rocksalt strontium telluride [Fm3̄m], under 2 GPa; HSE06@PBE; calculated lowest direct band-gap energy E_dir: 3.124 eV; vs experiment: SrTe (Fm-3m) at ambient pressure: smallest direct gap = 3.6 eV (optical spectroscopy)
3R-silver indium oxide, under 8 GPa; PBEsol; calculated lowest direct band-gap energy E_dir: 1.184 eV; vs experiment: AgInO2 (3-layer polytype, R-3m) at ambient pressure: smallest direct gap = 3.0 eV (powder, diffuse reflectance)
rutile germania [P4₂/mnm]; revPBE; calculated lowest direct band-gap energy E_dir: 1.675 eV; vs experiment: band gap = 4.68 eV (rutile, 10 K, optical absorption)
zinc-blende CdTe [F-43m]; PBEsol; calculated lowest direct band-gap energy E_dir: 0.644 eV; vs experiment: band gap = 1.45 eV (bulk)